Compound, Space group, Case, observed, Functional, Remark, Atomic volume [Å³ per atom]
RbAgH2Cl4, "I222, #23", -, -, MACE-MPA-0 (machine-learned potential), -, 26.0
ZrMnAu4, "C2/m, #12", -, -, PBEsol, -, 17.3
ordered ZnS0.25Te0.75, "I-42m, #121", -, -, PBEsol, -, 25.5
VNb3, "P4/mmm, #123", -, -, vdW-DF3-opt2, -, 16.7
Ag3ScIn2Se6, C2/m, -, -, PET-OMat-S (machine-learned potential), -, 28.3
NbRhAu, "I4mm, #107", -, -, PBEsol, -, 16.1
Na2TlInBr4, "P2/m, #10", -3% [100] uniaxial strain, -, MACE-MPA-0 (machine-learned potential), -, 32.8
FeRh2In, "R-3m, #166", +2% biaxial strain parallel to (0001), -, HSE06, not the ground state, 15.3
BaLaPd2P2, "P-3m1, #164", -, -, LDA, -, 21.6
MoPt4, I4/m, -, -, r2SCAN, -, 15.2
Sb2O2Se, I4/mmm, -, -, SCAN, -, 16.8
CdZnGe, Cmcm, -, -, LDA, doubtful: this method may have relaxed the cell to another structure than the given one, 19.9
SrClBr, "R-3m, #166", -1% biaxial strain parallel to (11-20), -, PBEsol, -, 29.7
paramontroseite vanadium dioxide, "Pnma, #62", -, volume = 11.21 Å³/atom (diffraction), HSE06, -, 10.7
Bi5SbWO12, "P1, #1", -, -, PBEsol, -, 15.0
CsY2TlTe4, "P-6m2, #187", -, -, r2SCAN, -, 37.3
CaZn2WAs4, "I-42m, #121", -, -, PBEsol, -, 24.9
CaCd2Sb2, "P-3m1, #164", P = 4 GPa, CaCd2Sb2 (P-3m1) at ambient pressure: volume = 28.44 Å³/atom (diffraction), vdW-DF-cx, -, 26.3
LaLuNb2S8, "I-4, #82", -, -, PET-OMAD-S (machine-learned potential), -, 22.6
Mg3BeN2O, "P4/mmm, #123", -, -, SevenNet-0 (machine-learned potential), -, 10.4
ordered SnSe0.5S1.5, "R-3m, #166", +1.2% biaxial strain parallel to (0001), -, PBEsol, -, 24.4
LiSnF3, R3m, -, -, LDA, -, 12.2
zinc-blende cobalt mononitride, -, -3% [110] uniaxial strain, -, PET-OMAD-S (machine-learned potential), -, 9.2
ZrAuAl, P-6m2, -, -, GAM, -, 18.6